(100)-oriented monoclinic Ba2Ca5 surface (space group C2/m, no. 12), thickness t = 19.7 Å
functional: LDA
calculated band gap: 0.00 eV

rhombohedral CoAl4 (space group R-3m, no. 166)
functional: PW91
calculated band gap: 0.00 eV

Pt3Te2Se4, isolated sheet
functional: HSE06
calculated band gap: 1.63 eV

trigonal SnSSe (space group P3m1, no. 156), isolated sheet, 3-layer stack
functional: r2SCAN+rVV10
calculated band gap: 1.00 eV
experiment: SnSSe (alloy, P-3m1): band gap 1.59 eV (nanostructure, diffuse reflectance)

BAlSb2 (space group R3m), (11-20) surface, 6.1 Å film
functional: PBE
calculated band gap: 0.00 eV

(010)-oriented monoclinic HfO2 surface, thickness t = 5.2 Å
functional: PBE
calculated band gap: 1.84 eV
experiment: bulk HfO2 (monoclinic, P21/c): band gap 6.0 eV (approximate)

monoclinic LuNbS6 (space group Pm, no. 6), isolated sheet, 2-layer stack
functional: LAK
calculated band gap: 0.00 eV

ilmenite CdTiO3
functional: HSE06
calculated band gap: 4.62 eV
experiment: CdTiO3 (R-3): band gap 4.03 eV (film, 174.85 nm, UV-Vis transmission)

ScInO3 (space group R3c), (11-20) surface, 10.8 Å film
functional: PBEsol
calculated band gap: 2.11 eV

orthorhombic Li3Cl2Br (space group Immm, no. 71)
functional: LDA
calculated band gap: 5.26 eV

monoclinic Sb3GaSe4Te2 (space group Cm, no. 8)
functional: LDA
remark: doubtful: the gap is so narrow that the bands may be crossed or inverted
calculated band gap: 0.09 eV

tetragonal CdBr2 (space group P-4m2, no. 115)
functional: PBE
calculated band gap: 2.40 eV
experiment: CdBr2 (R-3m): band gap 4.5 eV